Computed values

Calculations on RhTaO₄ in I4₁md with HSE06@PBE yield a calculated min. direct gap of 2.662 eV.
With HSE06@PBE, we obtain for wurtzite carborundum (uniaxial ε_[11̄00] = +2.4%, ε⊥ = 0) a calculated min. direct gap of 4.856 eV. Experiment gives unstrained SiC (3C, F-43m) a smallest direct gap of 6.0 eV (298 K).
With HSE06@PBE, we obtain for Ga₃AlO₆ in Cm (uniaxial strain ∥ [001]: +1.5%) a calculated min. direct gap of 4.274 eV. When Al0.5Ga1.5O3 (alloy, monoclinic beta, C2/m) is measured, the band gap is 5.15 eV (film, XPS energy loss onset).
Calculations on TaSbO5 in Cmmm (at 5 GPa) with HSE06@PBE yield a calculated min. direct gap of 2.312 eV.
With GW (G₀W₀@PBE), we obtain for CuAu-ordered GaAlN₂ in P4̄m2 (uniaxial strain ∥ [001]: +1.5%) a calculated min. direct gap of 4.029 eV.
Calculations on an atomically thin sheet of PbPSe₃ with BLYP yield a calculated min. direct gap of 1.270 eV.
With PBE0@PBE, we obtain for BaSrHf2O6 in P4/mmm a calculated min. direct gap of 6.406 eV.
With HSE06@PBE, we obtain for an atomically thin sheet of WMoS₄ (ΔL/L0 = +6% along the in-plane direction orthogonal to a shortest lattice vector, other dimensions clamped) a calculated min. direct gap of 1.984 eV.
Calculations on Li2Se in Fm-3m with LDA yield a calculated min. direct gap of 3.539 eV.
Calculations on BiGaO3 in I4/mcm (on the lattice of BiAlO3) with r2SCAN yield a calculated min. direct gap of 2.134 eV.
Calculations on InGaAs₂ in P3m1 with PBE0 yield a calculated min. direct gap of 1.052 eV. When Ga0.5In0.5As (alloy, F-43m) is measured, the band gap is 0.72 eV (polycrystal, 300 K, direct, n = 5e16 to 2.5e18 cm-3, photoconductivity).
Calculations on MgZnO₂ in P4̄m2 with HSE06@PBE yield a calculated min. direct gap of 3.652 eV. Experiment gives MgZnO2 (alloy, P63mc) a band gap of 4.5 eV (film).
Calculations on HfSnTe2Se2 in C2 (+1.5% uniaxial strain along [100]) with GW (G₀W₀@PBE) yield a calculated min. direct gap of 1.384 eV.
Calculations on Sr₂HfSnO₆ in I4/m (+3% (001) biaxial strain) with HSE06@PBE yield a calculated min. direct gap of 5.529 eV.
With HSE06@PBE, we obtain for M'-lutetium orthotantalate (+2% (001) biaxial strain) a calculated min. direct gap of 6.439 eV.
With HSEsol, we obtain for caesium hexachloroplatinate in Fm3̄m (uniaxial strain ∥ [001]: +0.75%) a calculated min. direct gap of 3.422 eV. As measured, unstrained Cs2PtCl6 (Fm-3m) has an optical gap of 2.16 eV (powder).